Computed values

orthorhombic ordered Ga0.125Al0.875 [Cmmm, #65] was studied in DFT-PBE, where its density of electronic states g(E) within roughly 0.2 eV on either side of the Fermi level equals 0.416 states/eV per atom.
Within DFT-PBEsol, monoclinic ZnSiO3 [Cm, #8] ((001) in-plane biaxial strain of -2%) is found to have a unit-cell parameter a of 11.70 angstrom, a cell length b of 2.756 angstrom, a c lattice constant of 6.347 angstrom, a density of 4.846 g/cm3, a mean nearest-neighbour (NN) spacing of 1.732 angstrom and a shortest bond length from Zn to its first coordination sphere of 1.811 angstrom. Measurements on unstrained ZnSiO3 (amorphous) find a density of 3.86 g/cm³ (glass).
Within DFT-PBE, tetragonal LaMnSbO [P4/nmm, #129] (remark: not the ground state) is found to have a density of 6.490 g/cm3, a mean nearest-neighbour (NN) spacing of 2.544 angstrom, a unit-cell parameter a of 4.211 angstrom, a c lattice constant of 9.571 angstrom and an average nearest-neighbor distance at the 8-coordinate Mn site of 2.830 angstrom. As measured, it has a = 4.239, c = 9.555 Å (ZrCuSiAs type, tetragonal, 300 K, X-ray diffraction).
cubic CsSnBr3 was studied in DFT (r2SCAN), where its atomic volume equals 39 A^3/atom.
SnGe5Se6 [Pm] was studied in PET-MAD-S 1.6 (machine-learned potential), where its lowest ω_opt(Γ) (< 0 if imaginary) equals 45.42 1/cm.
Cu2SnAg [P-6m2] was studied in DFT (r2SCAN), where its enthalpy of formation equals 0.2 eV/atom.
Ba2ZrSnO6 [P4/mmm] (-2.4% biaxial strain in the (001) plane) was studied in DFT-PBEsol, where its static εr equals 35.
Within PBEsol+D3, MgBe2P2 [P-3m1] is found to have a bulk modulus B0 of 102 GPa.
Within DFT-PBEsol, tetragonal MgScSe2I [I-4m2, #119] (strained +0.75% in shear between [001] and [100]) is found to have an E_strained − E_unstrained of 0.056 meV atom⁻¹ and a shear stress component of 0.082 GPa.
Within DFT (LDA), ScSiGeNbO8 [I-4m2] is found to have a Debye temperature derived from elastic moduli of 687.6 K.
half-Heusler ZrCoSb [F-43m, #216] was studied in DFT-PBEsol, where its static εr equals 27.
Within MEAM (force field), hcp Ir [P63/mmc, #194] ((0001) in-plane biaxial strain of +2%) is found to have a lowest ω_opt(Γ) (< 0 if imaginary) of 146.2 1/cm.
Hf3NbC4 [Pm-3m] (at 8 GPa) was studied in DFT-PBE, where its unit-cell parameter a equals 4.557 angstrom, its density equals 11.87 g/cm3, its mean nearest-neighbour (NN) spacing equals 2.278 angstrom, its shortest bond length from Nb to its first coordination sphere equals 2.278 angstrom, its d_max from Nb to its first coordination shell equals 2.278 angstrom and its volumetric change equals -2.899 %.
Within Stillinger-Weber (force field), rhombohedral ordered CdSe0.5Te0.5 [R3m, #160] ((0001) in-plane biaxial strain of +3%) is found to have a lowest ω_opt(Γ) (< 0 if imaginary) of 61.84 1/cm.
Within DFT-PBEsol, Ba2TiNbO6 [P4/mmm] is found to have a lowest ω_opt(Γ) (< 0 if imaginary) of 98.44 1/cm.
Within HSE06@PBE, monoclinic Rb6ClBr5 [C2/m, #12] ((100) in-plane biaxial strain of -1%) is found to have a calculated lowest direct bandgap of 5.353 eV.
monoclinic CaZn2N2 [P2/m, #10] (lattice fixed to that of SrZn2N2) was studied in DFT (LDA), where its calculated band gap equals 0.0 eV. As measured, unstrained CaZn2N2 (trigonal, isostructural to CaMg2N2, P-3m1) has a band gap of 1.98 eV (ceramic, 10 K, photoluminescence).
orthorhombic WCrO6 [Cmm2, #35] (strained +1.8% in shear between [010] and [001]) was studied in DFT-PBE (remark: doubtful), where its hole conductivity effective mass (directional harmonic mean) equals 1.875 mₑ.
Within DFT (LDA), cubic NaAg2 [Fd-3m, #227] is found to have an enthalpy of formation of -0.1 eV/atom.
Within DFT-PBE, hexagonal TaSeS [P-6m2, #187] (remark: doubtful) is found to have a density of electronic states g(E) within roughly 0.4 eV on either side of the Fermi level of 0.627 states/eV per atom.
tetragonal ordered Ca0.5Sr0.5F2 [P4/nmm, #129] was studied in PBE+D3(BJ), where its enthalpy of formation equals -3.7 eV/atom.
Within HSEsol, geikielite (MgTiO3) [R-3] (on the lattice of MgGeO3) is found to have a calculated lowest direct bandgap of 5.405 eV. Experimentally, unstrained MgTiO3 (geikielite, R-3) has a band gap of 3.7 eV.
Within DFT-PBEsol, rhombohedral ordered In0.8Ga0.2As [R3m, #160] is found to have a lowest ω_opt(Γ) (< 0 if imaginary) of 31.40 1/cm.
orthorhombic InGaAl4As6 [C222, #21] ((001) in-plane biaxial strain of +2.4%) was studied in DFT (r2SCAN), where its unit-cell parameter a equals 5.888 angstrom, its cell length b equals 17.60 angstrom, its c lattice constant equals 5.615 angstrom, its density equals 4.234 g/cm3, its mean nearest-neighbour (NN) spacing equals 2.493 angstrom and its shortest bond length from In to its first coordination sphere equals 2.628 angstrom.